compound & symmetry & system & theory & remark & result & measured \\
\hline
Pt₂VS₂Se₄ & P3̄m1 & FM state & r²SCAN+D3(BJ) & - & net moment 0.15 μB/atom & - \\
Al₄NiRu₂ & R3̄m & - & r²SCAN & - & energy of formation -0.57 eV/atom & - \\
tungsten disulfide & P6̄m2 & 4.5 GPa & GFN1-xTB (tight binding) & - & hole mass (harmonic mean over directions) 0.869 m_e & WS2 (single layer, P63/mmc): hole mass 0.4 m_e (monolayer, film, 110 K, ARPES) \\
CuAu₃Fe & C2/c & - & GGA-PBEsol & - & net moment 0.63 μB/atom & - \\
Bi₂CoLa₄ & Cmmm & - & GGA-PBEsol & - & volume 29.4 Å³/atom & - \\
Al₃Cu₆Eu₂Ba & C2/m & ε_biax = +3.6% in the (010) plane, all other strains zero & r²SCAN & - & net moment 1.23 μB/atom & - \\
Sc6IrCo5 & Cmmm & +4.5% uniaxial strain along [001] & r²SCAN & - & density of states within about 0.4 eV of the Fermi level 0.534 states/eV per atom; spin polarisation near the Fermi level -19.00 % & - \\
RhK₃ClF₅ & Cm & - & HSE & doubtful & mean electron mass 3.62 m_e & - \\
C₁₆H₈F₆O₆S₂ & P1̄ & 0.5 GPa & rVV10 & doubtful & mean electron mass 2.61 m_e & - \\
ZrNaPO₅ & C2/c & (001) biaxial strain, ε = +3.6% & GAM & doubtful & extinction coefficient at 193 nm 0.686 & - \\
CsRbPdSi2 & P3m1 & - & HSE & - & energy of formation -0.06 eV/atom & - \\
TaRbH₆ & Cmme & 2.5 GPa & rVV10 & - & density of states within about 0.4 eV of the Fermi level 0.230 states/eV per atom & - \\